First-principles data

K2IrO4 (C2/m), (001) surface, 11.6 Å film | HSE06 hybrid DFT | largest spin moment on one atom 0.422 μB
NiMoO4 (Cmcm), (110) surface, 9.4 Å film | r2SCAN meta-GGA | largest spin moment on one atom 1.712 μB
Fe5CoNi4, (110) film, about 8 Å thick ({310} on the underlying tetragonal axes), with Pt for the outermost Fe | HSE06 hybrid DFT | largest spin moment on one atom 3.382 μB
MnKF3 (#62) | r2SCAN+rVV10 (remark: not the ground state) | largest spin moment on one atom 4.426 μB [lab value: ordered moment = 4.8 μB (for Mn, give or take 0.2, at 10 K, by neutron diffraction, on a powder)]
ZnRu3Mn3P4 (#187) | HSE06 hybrid DFT | largest spin moment on one atom 3.626 μB
VCrTlI6 (#149), (11-20) slab, film 10.6 angstroms in thickness | TASK | largest spin moment on one atom 3.805 μB
Bi4CeLaLi6 (#12) | r2SCAN meta-GGA | largest spin moment on one atom 1.026 μB
EuHBr (P4/nmm), (100) surface, 6.1 Å film | DFT (PBEsol) | largest spin moment on one atom 6.737 μB
ZnMoO4 (P2/c), Ge substituting for O (2-fold site), 6.25% Ge | DFT (PBEsol) (remark: doubtful: differences from other cells or methods may come from unequal k-meshes, smearings or other settings) | largest spin moment on one atom 0.922 μB
ScAg2CoF7 (Imma) | HSE06 hybrid DFT (remark: not the ground state) | largest spin moment on one atom 2.784 μB
ordered HgSe0.75Te0.25 (#31), neutral Hg vacancy defect (site 1 of 3), 32-atom simulation cell | sX-LDA | largest spin moment on one atom 0.141 μB
TiCo2Si, (110) film, about 8 Å thick, with Ni for the outermost Co | HSE06 hybrid DFT (remark: doubtful) | largest spin moment on one atom 1.512 μB
Rh4CoAl5 (P4/mmm), (101) surface, 11.6 Å film | HISS | largest spin moment on one atom 1.521 μB
FeNaO6I (#149), (11-20) slab, film 10.0 angstroms in thickness | vdW-DF2 | largest spin moment on one atom 1.547 μB
Na2Li2NpO5 (Cm), (010) surface, 6.7 Å film | PBEsol+U | largest spin moment on one atom 1.042 μB
NiBa3O4 (#167) | WC | largest spin moment on one atom 1.249 μB
Ge2OF4 (#9), neutral F vacancy defect (site 4 of 4), 28-atom simulation cell | r2SCAN+rVV10 (remark: doubtful: the result may have an error that comes from the set-up or the analysis) | largest spin moment on one atom 0.065 μB
SnCr2Te4 (I41/amd) | r2SCAN meta-GGA (remark: doubtful: the moment doesn't fit the electron count, so bands are partly filled on this k-mesh) | largest spin moment on one atom 3.518 μB
Al4Cu4Au3AgMn4 (#215) | DFT (PBEsol) | largest spin moment on one atom 3.523 μB | magnetocrystalline anisotropy (positive for an easy axis) 0.000 meV/atom | magnetocrystalline anisotropy per volume (positive for an easy axis) 0.000 MJ/m³ | orbital moment of the most magnetic element 0.007 μB | energy of mixing from MnAuCuAl and MnAgCuAl in the F-43m structure 1.282 meV/atom
CoPd7 (Fm-3m), neutral H interstitial, 32-atom cell | r2SCAN meta-GGA | largest spin moment on one atom 2.397 μB
TaLiO3 (#63), Mo substitutional on Ta, 1 out of 6 | DFT (PBEsol) (remark: doubtful) | largest spin moment on one atom 0.784 μB
ScMnAlS4 (Imma) | SCAN+rVV10 | largest spin moment on one atom 4.385 μB
CrCuBaTe3 (#11), (010) slab, film 8.4 angstroms in thickness | r2SCAN+rVV10 | largest spin moment on one atom 3.438 μB
NpSe3 (#11), 2D sheet, 1-layer | HSE06+D3(BJ) | largest spin moment on one atom 3.092 μB
NdRh2Ge2 (I4/mmm), (100) surface, 6.2 Å film | DFT (PBEsol) | largest spin moment on one atom 3.484 μB
MoSc3O6 (#148), Hf substitutional on Sc, 1 out of 12 | DFT (PBEsol) | largest spin moment on one atom 1.744 μB
trirutile VTa2O6 | DFT (PBEsol) (remark: not the ground state; doubtful: the moment doesn't fit the electron count, so bands are partly filled on this k-mesh) | largest spin moment on one atom 1.950 μB
TiNiLa2O6 (#148), (11-20) slab, film 8.3 angstroms in thickness | DFT (PBEsol) (remark: not the ground state) | largest spin moment on one atom 1.511 μB
Fe8N (#139), (101) slab, film 8.3 angstroms in thickness | HISS | largest spin moment on one atom 3.168 μB
Fe2P2O7, (010) surface slab, thickness ~12 Å, Sn replacing the outermost Fe atoms | HSE06 hybrid DFT | largest spin moment on one atom 3.614 μB
CrLaOSe2 (#12), (010) slab, film 7.7 angstroms in thickness | HSE06 hybrid DFT | largest spin moment on one atom 3.532 μB
MnCs2Br6, (111) surface slab, film thickness ~12 Å, plane indexed on the ordered lattice, K replacing the outermost Cs atoms | HSE06 hybrid DFT | largest spin moment on one atom 3.480 μB